According to PBEsol, a (100) slab of ordered MnSi0.5Ge0.5 in P2_1, No. 4 (13.7 Å thin film) has an average nearest-neighbor distance of 2.340 Å, a film thickness t from the outermost nuclear positions of 12.45 Å and a minimum atomic pair distance r_min of 2.290 Å.
At the r2SCAN level, the Sc_Zr defect (site 1 of 2) in NbTaZr2N4 in Pmm2, No. 25 (25% Sc doping) shows an electronic density of states near the Fermi level (within about 0.4 eV) of 0.325 states/eV per atom.
At the mBJ level, the Zn_Ga defect (site 2 of 2) in defect chalcopyrite Ga2MnS4 (25% Zn doping) shows a net spin magnetic moment per cell of 9 Bohr magnetons and a maximum site-projected spin moment of 4.125 Bohr magnetons.
According to HSEsol, ZrHfP2I2 in Pm, No. 6 (remark: doubtful: it includes the strain energy of another functional's geometry) has a mixing enthalpy with respect to P3m1 ZrPI and P3m1 HfPI of -0.096 meV per atom.
Measurements on Y (P63/mmc) find a work function of 3.1 eV (photoelectric measurement). At the PBEsol level, a (10-11) slab of hexagonal close-packed Y (8.2 Å thin film) shows an electron work function of 3.2 eV.
According to PBEsol, a thin (111)-oriented layer of Pd (roughly 13 Å in thickness, outermost Pd sites occupied by Au) has an electronic density of states near the Fermi level (within about 0.2 eV) of 1.345 states/eV per atom.
According to LDA, a thin (110)-oriented layer of LaSe (roughly 8 Å in thickness, outermost La sites occupied by Pb) has an electron work function of 3.9 eV.
At the PET-MAD-S 1.6 (machine-learned potential) level, the (11-20) surface of Zn2SSe in R3m (5.9 Å film) shows a surface formation energy of 0.5 J/m2.